Calculations on CrNbS2Se2 in P2/m, monoclinic (+1.2% uniaxial strain along [010]) with rev-vdW-DF2 yield a length of lattice vector a of 5.787 Å, a length of lattice vector b of 3.440 Å, a cell length c of 5.931 Å, a mass density of 5.163 g cm⁻³, an average nearest-neighbour interatomic distance of 2.434 Å and a d_min(Se–first shell) of 2.509 Å.
Calculations on CrMoCN in P-6m2, hexagonal (at 2 GPa) with DFT-PBEsol yield a volumetric strain of -0.534 %.
Calculations on Pb6ZnSe7 in R-3m, rhombohedral with MACE-MPA-0 (machine-learned potential) yield a single-crystal elastic constant C11 of 40.05 GPa, a single-crystal elastic constant C12 of 60.48 GPa, a single-crystal elastic constant C13 of 37.99 GPa, a single-crystal elastic constant C33 of 71.44 GPa and a single-crystal elastic constant C44 of 18.53 GPa.
With DFT (r2SCAN), we obtain for KAlRu2O6 in Imm2, orthorhombic (-1% biaxial strain in the (001) plane) a strain energy per atom of 2.124 meV/atom and a ⟨σ∥⟩ (tension positive) of -2.943 GPa.
Calculations on Hf3ZrS5Se3 in Cm (+1% biaxial strain in the (100) plane, other dimensions held) with r2SCAN+D3(BJ) yield a direction-averaged hole mass mh (harmonic mean) of 0.316 m_0, a strain energy per atom of 2.352 meV/atom and a ⟨σ∥⟩ (tension positive) of 1.575 GPa.
With rSCAN, we obtain for Sn2SiGe3 in Imm2, orthorhombic a DOS near EF (about ±0.2 eV) of 0.026 states/eV per atom.
Calculations on TaHf5 in P-62m, hexagonal (on the lattice of ScHf5) with LDA (VWN) yield a calculated electronic band gap of 0.00 eV.
Calculations on Ce2CuS4 in I4/mmm, tetragonal with MACE-MPA-0 (machine-learned potential) yield a lowest ω_opt(Γ) (< 0 if imaginary) of -121.2 cm^-1.
With PET-OMat-S (machine-learned potential), we obtain for K2SeBr6 in Fm-3m, cubic (-1% uniaxial strain along [110]) a volume per atom of 34.0 Å3/atom. When unstrained K2SeBr6 (Fm-3m) is measured, the volume is 30.91 Å³/atom (diffraction).
With HSE06@PBE, we obtain for a 2D form of ordered W0.75Mo0.25S2 a calculated minimum direct band gap of 2.383 eV.
With LAK, we obtain for In2O in Pn-3m, cubic a DOS near EF (about ±0.2 eV) of 0.424 states/eV per atom.
Calculations on FeNiB2 in Amm2, orthorhombic (+1.5% shear strain between [001] and [010]) with DFT-PBEsol yield a DOS near EF (about ±0.2 eV) of 0.456 states/eV per atom, an average Fermi velocity of 3.006 10⁵ m/s, an electron spin polarization in an energy window around EF of 5.85 %, a highest spin moment of any atom of 0.944 μB, a strain energy per atom of 0.905 meV/atom and a τ_shear of 2.486 GPa.
Calculations on MgAl in P-6m2 with MEAM (force field) yield an elastic-constant Debye temperature TD of 403.5 K.
With DFT-PBE, we obtain for D022 TaAl3 in I4/mmm, tetragonal a volume per atom of 15.9 Å3/atom. In the lab, it shows a volume of 15.75 Å³/atom (293 K, diffraction).
With DFT-PBEsol, we obtain for H4CoO2Cl2 in C2/m a highest spin moment of any atom of 2.384 μB. Experimentally, H4CoO2Cl2 (C2/m) has an ordered moment of 3.3 μB (for Co, roughly, in a ferrimagnetic phase that a magnetic field induces, by neutron diffraction, on a single crystal).
Calculations on Pb2ZrTiO6 in R3m with SevenNet-l3i5+D3(BJ) (machine-learned potential) yield an energy relative to the Pmm2 phase of -1.78 meV/atom.
With MACE-MPA-0 (machine-learned potential), we obtain for Zr2Si3C5 in R3m, rhombohedral a volume per atom of 12.9 Å3/atom.
With RPBE, we obtain for TaMnRuAl in F-43m, cubic a ΔHf of -0.46 eV per atom.
With DFT-PBE, we obtain for ordered SrZr0.5Ti0.5O3 in I4/m, tetragonal (-1.5% biaxial strain in the (110) plane) (remark: doubtful) a direction-averaged hole mass mh (harmonic mean) of 1.984 m_0.
With PBEsol+D3(BJ), we obtain for a 2D form of SnSe2 (+0.5% biaxial strain in its plane) a calculated minimum direct band gap of 1.044 eV.
Calculations on RuIr in R-3m, rhombohedral (+1.2% shear strain between [0001] and [1-100]) with DFT (r2SCAN) yield a DOS near EF (about ±0.2 eV) of 0.881 states/eV per atom, an average Fermi velocity of 7.129 10⁵ m/s, a strain energy per atom of 1.400 meV/atom and a τ_shear of 2.660 GPa.
Calculations on CoAg2Cu in Ama2, orthorhombic (+2% uniaxial strain along [010]) with DFT-PBE yield a net magnetic moment μ of 0.38 μ_B/atom.
Calculations on NiCu4 in R-3m (-2.4% uniaxial strain along [0001]) with AM05 yield a DOS near EF (about ±0.2 eV) of 0.472 states/eV per atom.
Calculations on ordered In0.5Ga0.5As in Cm, monoclinic (+1.6% uniaxial strain along [010]) with PET-OMat-S+D3(BJ) (machine-learned potential) yield a strain energy per atom of 1.640 meV/atom and a tension-positive uniaxial stress of 1.260 GPa.
With GLLB-SC, we obtain for ZrSiC2 in Cm, monoclinic a direction-averaged hole mass mh (harmonic mean) of 1.854 m_0.
Calculations on NbTaC2 in R-3m with DFT-PBE (remark: doubtful: it includes the strain energy of another functional's geometry) yield a ΔHf of -0.65 eV per atom.
With EAM (force field), we obtain for MgPb in Pmma, orthorhombic (+2% uniaxial strain along [010], other dimensions held) (remark: doubtful: it relaxed to a cell whose proportions differ from the given one's by over 8%) a strain energy per atom of 1.914 meV/atom and a tension-positive uniaxial stress of 1.157 GPa.
Calculations on MgTiSe3 in P4mm, tetragonal with rev-vdW-DF2 yield a calculated minimum direct band gap of 0.756 eV.
Calculations on CsGeBrI2 in P4/mmm, tetragonal with DFT-PBEsol yield a ΔHf of -1.11 eV per atom.
With TPSS, we obtain for In3B3N5P in P3m1, trigonal a DOS near EF (about ±0.4 eV) of 0.170 states/eV per atom.
Calculations on LaYAl2O6 in I-42m (-0.5% biaxial strain in the (001) plane) with DFT-PBEsol yield a direction-averaged hole mass mh (harmonic mean) of 1.043 m_0, a strain energy per atom of 0.656 meV/atom and a ⟨σ∥⟩ (tension positive) of -1.801 GPa.
Calculations on Cu2PbGeS4 in I-4 (+1.2% biaxial strain in the (001) plane) with DFT (r2SCAN) yield a lowest ω_opt(Γ) (< 0 if imaginary) of 41.01 cm^-1.